First-principles data

We ran r2SCAN on Li2Si2O5 (Ccc2) and found that its bulk elastic modulus is 83 GPa.
When a (110) slab of LiPdIn2 intermetallic (Fm-3m) is calculated with RPBE, the RPBE-calculated sulfur adsorption energy ΔE_S* is -1.37 eV.
When a (211) slab of NbMn intermetallic (Pm-3m) (NSP calculation) is calculated with r2SCAN, the work function is 3.66 eV.
When 1T-PtS2 is calculated with HSE06, the calculated bandgap is 1.79 eV. In the lab, it shows a band gap of 0.7 eV (powder, quoted from Hulliger).
We ran r²SCAN+rVV10 on the iron aluminum bismuth antimonide FeAl31Bi16Sb16 (C2) and found that its ΔH_f is -0.08 eV/atom.
When a (01-15) slab of NbW4 intermetallic (R-3m) is calculated with r2SCAN, the work function is 4.71 eV.
When CH5PO3N2 (P-1) is calculated with HSE06+D3, the calculated bandgap is 5.93 eV.
We ran RPBE on a (10-10) slab of HfMn2 intermetallic (P6_3/mmc) and found that its RPBE-calculated nitrogen adsorption energy ΔE_N* is -2.17 eV.
We ran r2SCAN on a fluorine interstitial defect in palladium silicide Pd2Si (P-62m) and found that its binding energy E_b of one inserted F atom is 1.35 eV, its change in cell volume induced by one extra fluorine atom is 15.2 Å3 and its change in total magnetic moment of the cell on adding one F atom is 0.00 μ_B.
When the iron niobium sulfide FeNbS3 (P2_1/m) is calculated with r²SCAN+rVV10, the largest atom-resolved magnetic moment is 2.69 μ_B, the saturation magnetisation μ_0M_s is 0.00 T and the min(E_non-FM) − E_FM is -116 meV per magnetic atom.
When SnGeTe3 (P-31m) is calculated with r²SCAN+rVV10, the average volume per atom is 31.9 Å3/atom.
We ran r²SCAN, against HSE06's band edges on a nickel interstitial defect in pyrochlore La2Hf2O7 (Fd-3m) and found that its donor transition level below the conduction band minimum is 2.45 eV, its acceptor energy level E_A measured from the top of the valence band is 4.94 eV and its energy separation between the deepest defect level and the nearest band edge is 2.93 eV.
We ran the study of a defect (r²SCAN, against HSE06's band edges) on Pt on Ga's site in Ga7BN8 (Cm) and found that its ΔH_f of the defect at E_F = E_VBM + E_g/2 in its most favorable growth limit is 6.03 eV.
We ran r2SCAN on the lanthanum palladium silicide LaPd4Si2 (P4_2/mnm) and found that its net spin moment is 0.00 μB per atom.
We ran r2SCAN on a (102) slab of beryllium tin phosphide BeSnP2 (I-42d) (remark: on (102), next to P and Sn) and found that its E_ads(dissociated H2, adjacent fragments, r2SCAN) is -1.35 eV.
We ran the study of doping limits (r²SCAN+rVV10, against HSE06's band edges) on the lithium mercury iodide LiHgI3 (Cmc2_1) and found that its depth of the n-type pinning level below the bottom of the conduction band is 0.99 eV and its p-type dopability limit above the valence band edge is 0.58 eV.
We ran DD-RSH-CAM with spin-orbit coupling on Zn2GeS4 (I-4) and found that its calculated bandgap is 3.64 eV.
When a (141) slab of barium indium gallium oxide Ba2InGaO5 (Imma) is calculated with the study of adsorption in HSE06 (starting from r²SCAN's structures), the HSE06 ΔE_ads(F) is -0.74 eV.
When the (001) surface of LaAc4Pt4 (C2/m) is calculated with r2SCAN, the surface formation energy is 0.66 J/m^2.
We ran r²SCAN+rVV10 on Hg7Cd8WSe8S8 (P1) and found that its ΔH_f is -0.40 eV/atom.
We ran r2SCAN on the iron aluminum germanide Fe4AlGe (P3m1) (NSP calculation) and found that its ΔH_f is 0.32 eV/atom.
We ran r2SCAN on the lanthanum scandium silicide La2ScSi2 (P4/mbm) and found that its net spin moment is 0.00 μB per atom.
When arsenopyrite-type RuSbTe is calculated with HSE06, the calculated bandgap is 1.49 eV. Experimentally, RuSbTe (P21/c) has a band gap of 0.5 eV.
When Mg2SnGeP4 (I-4) is calculated with r²SCAN+rVV10, averaged at 300 K, the average effective mass of holes is 0.61 m₀.